Co$_{4}$WTa$_{5}$ (P4/mmm), fixed Ta$_{5}$WMo$_{4}$ cell
functional: HISS
N(E) within ~0.2 eV of E$_{F}$: 0.299 states/eV per atom
spin polarization P close to the Fermi level: 57.28 %
largest on-site spin moment: 1.959 Bohr magnetons

Ga$_{6}$InP$_{4}$As$_{3}$ (R3m)
functional: PET-OMat-S (machine-learned potential)
c$_{44}$: 34.94 GPa
ν$_{H}$: 0.244
Vickers hardness predicted by an empirical model: 5.993 GPa
longitudinal wave velocity of the polycrystalline aggregate: 5.066 km s⁻¹
transverse wave speed c$_{T}$ in a polycrystalline solid: 2.947 km s⁻¹
Debye temperature derived from elastic moduli: 342.8 K

CuMn$_{3}$ (Pmmn)
functional: mBEEF
remark: doubtful
N(E) within ~0.2 eV of E$_{F}$: 0.718 states/eV per atom
spin polarization P close to the Fermi level: -39.26 %
largest on-site spin moment: 3.009 Bohr magnetons

plutonium monoantimonide (Fm-3m), (001) plane strained biaxially by +1.5%
functional: PBEsol+SOC
net magnetization: 2.34 μ_B/atom
observed: unstrained PuSb (Fm-3m): saturation moment per atom = 0.34 μB (single crystal, 5 K, SQUID magnetization)

Se$_{2}$S (P1), (001) plane strained biaxially by -2.4%
functional: HSE06+D3
theoretical VBM–CBM gap: 2.34 eV

beta-mercury sulfide, under uniaxial strain of -3.6% in the [111] direction
functional: DFT-PBEsol
atomic volume: 25.2 Å³/atom
observed: unstrained HgS (F-43m): volume = 25.05 Å³/atom (diffraction)

Zn$_{3}$HgSSe$_{3}$ (Cm)
functional: MS1
CBM effective mass: 0.10 m0

LiTiPb2O6 (R3), +1.5% uniaxial strain along [1-100]
functional: DFT-r2SCAN
atomic volume: 12.7 Å³/atom